When tetragonal AsBSi2 (I-42d) ((001)-plane biaxial strain: +1.5%, cell clamped out of plane) is calculated with HSE06, the theoretical energy gap is 0.7 eV. We ran HSE06 on δ′-niobium mononitride (P63/mmc) ((11-20)-plane biaxial strain: +1%, cell clamped out of plane) and found that its theoretical energy gap is 0.0 eV. When unstrained NbN (δ, cubic, Fm-3m) is measured, the band gap is 0 eV (a metal, no gap). When cubic AuCaSbSr (F-43m) is calculated with r2SCAN, the min. optical phonon freq. at Γ (imag. as negative) is 44.87 cm-1. When trigonal Co2Ge2Ni (P3m1) is calculated with OFR2, the near-Fermi-level density of states (DOS, window half-width ≈ 0.2 eV) is 0.861 states/eV per atom. When Pt2SnPb (P-6m2) is calculated with MS-B86bl, the near-Fermi-level density of states (DOS, window half-width ≈ 0.4 eV) is 0.408 states/eV per atom and the ΔE_mix vs. P63/mmc PtSn and P63/mmc PtPb is 14.25 meV per atom. We ran PET-OMat-S (machine-learned potential) on orthorhombic InNbRh2Ta (Cmcm) and found that its incompressibility is 144 GPa. We ran SevenNet-0 (machine-learned potential) on rhombohedral As2Ga2In5N5 (R3m) (external pressure of 3 GPa) (remark: without LO-TO splitting) and found that its highest phonon wavenumber at q = 0 (without LO–TO splitting) is 543 cm-1. We ran rVV10 on monoclinic ClSbSe (C2/m) and found that its atomic volume is 28 Å³/atom. We ran HSE06 on orthorhombic O6PbSrTi2 (Pmm2) and found that its formation energy is -2.9 eV atom⁻¹. When monoclinic ordered SnS0.5Te1.5 (Cm) is calculated with optB86b-vdW, the theoretical energy gap is 0.0 eV. When rhombohedral F6RhTl (R-3) is calculated with rev-vdW-DF2, the formation energy is -1.7 eV atom⁻¹. When orthorhombic GaTaV (Imma) (+0.5% (100) biaxial strain) is calculated with HSE06, the theoretical energy gap is 0.0 eV. We ran PBEsol on orthorhombic ordered AlP0.5As0.5 (Pmc21) (external pressure of 6 GPa) (remark: without LO-TO splitting) and found that its highest phonon wavenumber at q = 0 (without LO–TO splitting) is 464 cm-1. We ran HSEsol on hexagonal CoGeMn (remark: without LO-TO splitting) and found that its highest phonon wavenumber at q = 0 (without LO–TO splitting) is 294 cm-1. We ran SevenNet-0 (machine-learned potential) on monoclinic AsBi2PSc4 (P2/m) (sheared by +1.8% between the [010] and [001] axes) and found that its min. optical phonon freq. at Γ (imag. as negative) is 37.98 cm-1. We ran BLYP on monoclinic lutetium disilicate (C2/m) and found that its atomic volume is 13 Å³/atom. Experimentally, it has a volume of 12.51 Å³/atom (293 K, diffraction). When monoclinic Ge4Si3Ti (Pm) is calculated with PET-OMat-S (machine-learned potential), the G_VRH is 27.51 GPa, the VRH-averaged elastic modulus E is 71.88 GPa, the ν_VRH is 0.306, the polycrystalline longitudinal sound velocity is 4.718 km/s, the polycrystalline shear wave velocity is 2.493 km/s and the Debye temperature from elastic constants is 306.6 K. We ran HSE06 on Cd4Zn3S6Se (R3m) (at 3 GPa) and found that its relative volume change is -4.309 %. When HfZrGe2O8 (I-4) is calculated with LDA, the polycrystalline longitudinal sound velocity is 7.141 km/s, the polycrystalline shear wave velocity is 3.638 km/s and the Debye temperature from elastic constants is 561.9 K. When Mg2Zn2SeTe3 (P-4m2) (on the lattice of Cd2Zn2SeTe3) is calculated with vdW-DF, the min. optical phonon freq. at Γ (imag. as negative) is 47.64 cm-1. When rhombohedral Au3KNa2P2 (R-3m) is calculated with r²SCAN+SOC, the atomic volume is 23 Å³/atom. When triclinic BiP4S4Sb3 (P1) is calculated with rVV10 (remark: without LO-TO splitting), the highest phonon wavenumber at q = 0 (without LO–TO splitting) is 433 cm-1. When orthorhombic AsAuCs2 (Cmcm) (+0.75% (001) biaxial strain) is calculated with PET-MAD-S 1.6 (machine-learned potential), the atomic volume is 37 Å³/atom. When cubic AsF6NaRb2 (Fm-3m) is calculated with r²SCAN+D3(BJ)-ATM, the atomic volume is 16 Å³/atom. We ran optPBE-vdW on monoclinic As2In5P2Sb (Cm) (+0.8% axial strain in the [100] direction) and found that its atomic volume is 30 Å³/atom. We ran TPSS on cubic Hf3OZr (Pm-3m) and found that its near-Fermi-level density of states (DOS, window half-width ≈ 0.2 eV) is 0.689 states/eV per atom. When hexagonal GeNiTi (P-6m2) is calculated with RPA@r²SCAN, the formation energy is -0.6 eV atom⁻¹. We ran HSE06 on trigonal CdCl6NaSc (P3) and found that its min. optical phonon freq. at Γ (imag. as negative) is 28.07 cm-1. When tetragonal Cl4Cs2RbTl (I4/mmm) (ε = +2% along [001], all other strain components zero) is calculated with PET-OMAD-S (machine-learned potential), the min. optical phonon freq. at Γ (imag. as negative) is -56.47 cm-1. We ran HSE06 on rhombohedral zinc silicon nitride (R-3m) (+0.5% axial strain in the [0001] direction) and found that its theoretical energy gap is 3.7 eV. We ran BEEF-vdW on rhombohedral In4N4SZn (R3m) (+2% (0001) biaxial strain) and found that its atomic volume is 18 Å³/atom. When rhombohedral GaIr3La2 (R-3m) is calculated with r2SCAN, the phonon-induced electrical resistivity parallel to the basal plane at 300 K is 33.04 μΩ-cm, the phonon-limited electrical resistivity ρ_c at 300 K is 32.92 μΩ-cm, the electron-phonon interaction constant lambda is 0.379 and the mean free path of electrons at 300 K is 6.381 nm.